DFT results

compound, symmetry, system, method, electron work function [eV], measured
orthorhombic Ir3Sn4, Pnma, (100)-oriented surface, r²SCAN, 4.22, -
monoclinic Sc6O5, C2/m, (021)-oriented surface, r²SCAN, 3.12, -
α-ThSi2, -, (112)-oriented surface, r²SCAN, 3.82, -
hexagonal Sc5Si3, P6_3/mcm, (11-22)-oriented surface, r2SCAN+rVV10, 3.56, -
tetragonal V3Si, P4_2/n, (101)-oriented surface, r²SCAN, 4.15, "V3Si (A15 (beta-tungsten structure), Pm-3n): work function = 4.4 eV ((001) face, previous measurement quoted)"
tetragonal Zr4ZnSi, P4/mcc, (111)-oriented surface, r²SCAN, 3.49, -
cubic Sc2InS4, Fd-3m, (310)-oriented surface, r²SCAN, 4.11, -
MgNiIn, P63/mmc, "(10-13) surface, no spin", r²SCAN, 3.86, -
trigonal CaAl2Si2, P-3m1, (10-12)-oriented surface, r²SCAN, 3.19, -
monoclinic La5Au2, C2/c, (30-1)-oriented surface, r²SCAN, 2.82, -
NbWB, Cmcm, (130) surface, r²SCAN, 4.10, -
triclinic Zn2V4O9, P-1, (10-4)-oriented surface, r2SCAN+U+rVV10, 4.94, -
orthorhombic Hf4O, Cmce, (041)-oriented surface, r²SCAN, 3.90, -
monoclinic NbIrMoS7, C2/m, (201)-oriented surface, r2SCAN+D4, 5.48, -
A15 Nb3Ge, Pm-3n, (100) surface, r²SCAN, 3.75, -
orthorhombic Sc2AgS, Cmcm, (010)-oriented surface, r²SCAN, 3.07, -
Ni3B, Pnma, "(001) surface, no spin", PBEsol, 5.15, -
trigonal La3TeS2, P-3m1, (10-13)-oriented surface, r²SCAN, 2.67, -
tetragonal Hf5N4, I4/m, (001)-oriented surface, r²SCAN, 2.70, -
Gd2Ni2In, Cmmm, (041) surface, r²SCAN, 3.44, -
HfPd5Si, P4/mmm, (101) surface, r²SCAN, 4.41, -
Hf3Sn, P42/n, (120) surface, r2SCAN+rVV10, 3.77, -
orthorhombic Sc3Te, Cmcm, (112)-oriented surface, r2SCAN+rVV10, 3.34, -
tetragonal VZnGa2, P4/mmm, (111)-oriented surface, r2SCAN+rVV10, 4.56, -
orthorhombic TiCoPt, Cmcm, (010)-oriented surface, r²SCAN, 4.68, -
monoclinic Sr2Pd2Sb, C2/c, (021)-oriented surface, r²SCAN, 3.07, -
hexagonal Ti2HgN, P6_3/mmc, (10-10)-oriented surface, PBEsol, 4.05, -
orthorhombic MoBe, Cmcm, (130)-oriented surface, r²SCAN, 4.59, -
Fe3Al2Ge, C2/m, (010) surface, r2SCAN+rVV10, 4.69, -
cubic Sc2OsIr, Fm-3m, (111)-oriented surface, PBEsol, 3.96, -
MoSi2-type Hf2Cu, I4/mmm, (102)-oriented surface, r²SCAN, 3.98, -
trigonal Mo2AlGe3, P3_212, (11-21)-oriented surface, r²SCAN, 4.57, -